{"formula": "AlF3", "sg": "Pm-3m", "case": "+3% uniaxial strain along [001], other dimensions held", "xc": "GW (G0W0@LDA)", "theoretical lowest direct bandgap [eV]": 12.92, "measured": "unstrained AlF3 (R-3c): band gap = 11.0 eV (approximate value)"}
{"formula": "HfTi₃O₈", "sg": "P2, no. 3", "case": "+0.75% (001) biaxial strain", "xc": "DFT-PBE", "mean atomic volume [Å³/atom]": 11.1}
{"formula": "HfZrTiN₃", "sg": "I4mm, no. 107", "case": "+1.5% (100) biaxial strain", "xc": "DFT-PBEsol", "mean atomic volume [Å³/atom]": 11.2}
{"formula": "bcc In", "xc": "DFT-PBE", "mean atomic volume [Å³/atom]": 28.0, "measured": "In (I4/mmm): volume = 26.14 Å³/atom (diffraction)"}
{"formula": "alpha-Si₃N₄", "xc": "r2SCAN+D4", "remark": "without LO-TO splitting", "top zone-centre optical mode [cm^-1]": 1044, "measured": "highest zone-centre phonon = 1034 cm⁻¹ (powder, Raman spectroscopy at room temperature)"}
{"formula": "WMoS₂Se₂", "sg": "P3m1, no. 156", "case": "strained +1.2% in shear between [112̄0] and [0001]", "xc": "SevenNet-l3i5+D3(BJ) (machine-learned potential)", "ΔE vs. the undeformed cell [meV atom⁻¹]": 0.075, "σ_shear [GPa]": 0.108}
{"formula": "Li₆CSe", "sg": "P6̄m2, no. 187", "xc": "DFT (LDA)", "remark": "doubtful: it includes the strain energy of another functional's geometry", "formation energy from the elements [eV per atom]": -0.28}
{"formula": "KNaMg₂As₂", "sg": "P4mm, no. 99", "xc": "PET-OMAD-S (machine-learned potential)", "mean atomic volume [Å³/atom]": 24.7}
{"formula": "Li₂CuN", "sg": "P3m1, no. 156", "xc": "DFT-PBE", "remark": "doubtful: it includes the strain energy of another functional's geometry", "formation energy from the elements [eV per atom]": -0.13}
{"formula": "TaWN₂", "sg": "P6̄m2, no. 187", "xc": "DFT-PBE", "formation energy from the elements [eV per atom]": -0.59}
{"formula": "Fe₂PtPd", "sg": "P4/mmm, no. 123", "case": "-1% (100) biaxial strain", "xc": "MACE-MPA-0 (machine-learned potential)", "mean atomic volume [Å³/atom]": 13.9}
{"formula": "cubic SrTiO₃", "sg": "Pm3̄m, no. 221", "case": "ε_[001] = +0.5%, uniaxial", "xc": "DFT-PBE", "remark": "without LO-TO splitting", "top zone-centre optical mode [cm^-1]": 509, "measured": "unstrained SrTiO3 (cubic perovskite, Pm-3m): highest zone-centre phonon = 544 cm⁻¹ (single crystal, 300 K, infrared ellipsometry)"}
{"formula": "PtSi", "sg": "P6₃/mmc, no. 194", "xc": "PET-OMat-S (machine-learned potential)", "formation energy from the elements [eV per atom]": -0.59, "measured": "PtSi (Pnma): formation enthalpy = -120 kJ/mol (298.15 K)"}
{"formula": "Mg₂Cd₃Hg₃Te₈", "sg": "P222, no. 16", "xc": "DFT-PBE", "me* [m0]": 0.04}
{"formula": "RuCoNi₂Si₈", "sg": "P4/mmm, no. 123", "xc": "DFT-PBE", "formation energy from the elements [eV per atom]": -0.39}
{"formula": "AlB₂N₃", "sg": "P6₃/mcm, no. 193", "xc": "rev-vdW-DF2", "cell length a [Å]": 4.695, "cell parameter along the c axis [Å]": 6.904, "theoretical density [g/cc]": 2.283, "average nearest-neighbour interatomic distance [Å]": 1.520}